CrWMoC2 (space group R3m) was studied in DFT-PBE, where its density of states within about 0.2 eV of the Fermi level equals 0.624 states/eV per atom, its Drude plasma energy (mean over directions) equals 4.489 eV, its Drude plasma energy (in the basal plane) equals 4.930 eV, its Drude plasma energy (along c) equals 3.443 eV, its resistivity times mean free path, ρλ (mean over directions) equals 9.478 10⁻¹⁶ Ω m² and its resistivity times mean free path, ρλ (in the basal plane) equals 7.801 10⁻¹⁶ Ω m². Within PW91, Sc2GaAlO6 (space group P-6m2) (-2.4% biaxial strain parallel to (0001)) is found to have a volume of 10.7 Å³ per atom. Within HSE06@PBE, Li2CdZnP2 (space group R3m) (+2% biaxial strain in the (0001) plane, other dimensions held) is found to have a computed band gap of 1.63 eV. Cu6Hg3As4S12 (space group R3) (-2% uniaxial strain along [0001]) was studied in DFT-PBEsol, where its hole mass (harmonic mean over directions) equals 0.214 m_e, its energy relative to the unstrained cell equals 2.134 meV/atom and its uniaxial stress, positive in tension equals -1.701 GPa. InGa3Al2N6 (space group Cm) was studied in WC, where its mean electron mass equals 0.18 electron masses. Within r2SCAN+D3(BJ), Nb2Mo3 (space group C2/m) (uniaxial strain ε = +2% along [100]) is found to have a density of states within about 0.2 eV of the Fermi level of 0.538 states/eV per atom. LaIrSi3 (space group I4mm) (-2.25% biaxial strain parallel to (110)) was studied in AM05, where its computed band gap equals 0.00 eV. Experimentally, unstrained LaIrSi3 (I4mm) has a band gap of 0 eV (a metal, no gap). ScGaAl2N4 (space group Pm) was studied in MACE-MPA-0 (machine-learned potential), where its volume equals 11.8 Å³ per atom. Within WC, AsCuS2 (space group P3m1) is found to have a lowest optical phonon at the zone centre (negative if imaginary) of 56.64 cm⁻¹. BaCu2SnSe4 (space group Ama2) (-2% biaxial strain parallel to (001)) was studied in DFT-PBE (remark: doubtful), where its hole mass (harmonic mean over directions) equals 1.188 m_e. Within PET-OMat-S (machine-learned potential), ordered Ta0.5Nb0.5Ru3 (space group P4/mmm) is found to have a shear modulus (Hill average) of 114.8 GPa, a Young's modulus (Hill average) of 299.1 GPa, an elastic constant C11 of 351.3 GPa, an elastic constant C12 of 203.9 GPa, an elastic constant C13 of 204.3 GPa and an elastic constant C33 of 351.7 GPa. YB6 (space group Pm-3m) (on the lattice of LaB6) was studied in PET-MAD-S 1.6 (machine-learned potential) (remark: without LO-TO splitting), where its top optical phonon equals 1233 cm⁻¹. Within DFT (r2SCAN), LaFeAl2O6 (space group P4/mmm) (remark: not the ground state) is found to have an energy of formation of -2.73 eV per atom. trigonal Te (at a pressure of 1.5 GPa) was studied in CHGNet 0.3.0+D3(BJ) (machine-learned potential) (remark: doubtful: it relaxed to a cell whose proportions differ from the given one's by over 8%), where its volume equals 30.0 Å³ per atom. As measured, Te (P3121) at ambient pressure has a volume of 33.94 Å³/atom (diffraction). Y2Al5N7 (space group R-3m) was studied in DFT-PBEsol, where its volume equals 10.0 Å³ per atom. Within DFT-PBE, tetragonal perovskite BaTiO3 (+1% biaxial strain parallel to (001)) is found to have a lattice constant a of 4.031 Å, a lattice constant c of 4.150 Å, a density of 5.742 g/cm³, a mean distance to the nearest neighbour of 2.100 Å, a shortest distance from Ba to its first shell of neighbours of 2.819 Å and a longest distance from Ba to its first shell of neighbours of 2.968 Å. Experiment gives unstrained BaTiO3 (P4mm) a density of 5.9 g/cm³ (single crystal, given as specific gravity). Experiment gives unstrained BaTiO3 (tetragonal perovskite, P4mm) a = 3.994, c = 4.033 Å (XRD).